DFT results

Compound & Space group & Case & Functional & Result & observed \\
\hline
rhombohedral Mg$_{3}$Cd$_{4}$S$_{5}$Se$_{2}$ & R3m & - & MS-PBEl & calculated lowest direct bandgap 2.012 eV & - \\
Mg3BN3 & P4/mmm & started as P4/mmm & HSE06 & calculated lowest direct bandgap 1.427 eV & - \\
monoclinic copper indium aluminum oxide (Cu$_{2}$InAlO$_{4}$) & C2/m & - & DD-r2SCANH & calculated lowest direct bandgap 3.037 eV & - \\
tetragonal Bi$_{3}$S$_{3}$O$_{2}$ & I4/mmm & -3% uniaxial strain along [100] & HISS & calculated lowest direct bandgap 0.877 eV & - \\
tetragonal indium gallium aluminum arsenide (InGa$_{2}$AlAs$_{4}$) & I$\bar{4}$ & - & LDA & calculated lowest direct bandgap 0.578 eV & - \\
Ga1 P1 S2 Se2 & C2 & in the unit cell of InPS$_{2}$Se$_{2}$ & HSE06 & calculated lowest direct bandgap 3.133 eV & - \\
hexagonal rubidium yttrium thallium sulfide (RbY$_{2}$TlS$_{4}$) & P$\bar{6}$m2 & - & DD-r2SCANH & calculated lowest direct bandgap 4.265 eV & - \\
tetragonal Li$_{2}$BeGeSe$_{4}$ & I$\bar{4}$ & - & HSE06 & calculated lowest direct bandgap 3.236 eV & - \\
tetragonal ordered Cd$_{0.2}$Mg$_{0.8}$O & I$\bar{4}$m2 & - & mTASK & calculated lowest direct bandgap 3.555 eV & - \\
orthorhombic barium phosphide (Ba$_{5}$P$_{4}$) & Cmce & -1.5% biaxial strain in the (001) plane & PBEsol & calculated lowest direct bandgap 0.968 eV & - \\
monoclinic bismuth orthoniobate & C2/c & - & RS-DDH & calculated lowest direct bandgap 3.943 eV & BiNbO4 (P-1): optical gap = 3.36 eV (at an unstated temperature, by diffuse reflectance, on a polycrystal) \\
orthorhombic Ga$_{3}$AlP$_{2}$Sb$_{2}$ & Cmm2 & +4.5% uniaxial strain along [001] & HSE06 & calculated lowest direct bandgap 0.824 eV; strain energy per atom 12.91 meV/atom; σ (uniaxial, tension positive) 3.888 GPa & - \\
Li7TaO6 & R3 & +2.4% biaxial strain in the (0001) plane, other dimensions held & HSE06 & calculated lowest direct bandgap 5.831 eV & - \\
rhombohedral MgCdSSe & R3m & -2.25% biaxial strain in the (0001) plane & r2SCAN & calculated lowest direct bandgap 1.796 eV & - \\
gallium mononitride & - & +1% biaxial strain in the (11-20) plane & r2SCAN & calculated lowest direct bandgap 2.175 eV & unstrained GaN (2H, P63mc): band gap = 3.39 eV (300 K) \\
tetragonal ordered Mg$_{0.8}$Zn$_{0.2}$O & I4/mmm & +2.4% biaxial strain in the (001) plane & r2SCANh & calculated lowest direct bandgap 5.184 eV & - \\
triclinic CaAg$_{2}$SiS$_{3}$Se & P1 & - & r2SCAN & calculated lowest direct bandgap 1.371 eV & - \\
trigonal ordered In$_{0.5}$Ga$_{0.5}$P & P3m1 & at 1.5 GPa & GW (G₀W₀@PBE) & calculated lowest direct bandgap 1.377 eV & In0.5Ga0.5P (alloy, F-43m) at ambient pressure: band gap = 1.98 eV \\
Rb2SeCl4IBr & I4mm & +2.4% biaxial strain in the (110) plane, other dimensions held & r2SCANh & calculated lowest direct bandgap 2.936 eV & - \\
rhombohedral Ga$_{3}$Al$_{2}$P$_{2}$Sb$_{3}$ & R3m & +0.5% biaxial strain in the (0001) plane & r2SCAN & calculated lowest direct bandgap 0.608 eV & - \\
tetragonal In$_{2}$Al$_{2}$P$_{3}$As & P$\bar{4}$m2 & -1.5% uniaxial strain along [110] & DD-r2SCANH & calculated lowest direct bandgap 2.101 eV & - \\
vacancy-ordered double perovskite rubidium hexachlorostannate(IV) & Fm$\bar{3}$m & - & GW (G₀W₀@HSE06) & calculated lowest direct bandgap 5.663 eV & optical gap = 4.42 eV (powder, diffuse reflectance) \\
orthorhombic Cd$_{3}$Se$_{2}$Te & C222 & - & LC-ωPBE & calculated lowest direct bandgap 5.732 eV & - \\
tetragonal ordered Cd$_{0.4}$Zn$_{0.6}$Te & I$\bar{4}$m2 & - & HSE06 & calculated lowest direct bandgap 1.853 eV & Cd0.4Zn0.6Te (alloy, zincblende, F-43m): optical gap = 1.7 eV (film, direct, thermally evaporated, annealed at 400 C in Ar, UV-VIS-NIR spectroscopy) \\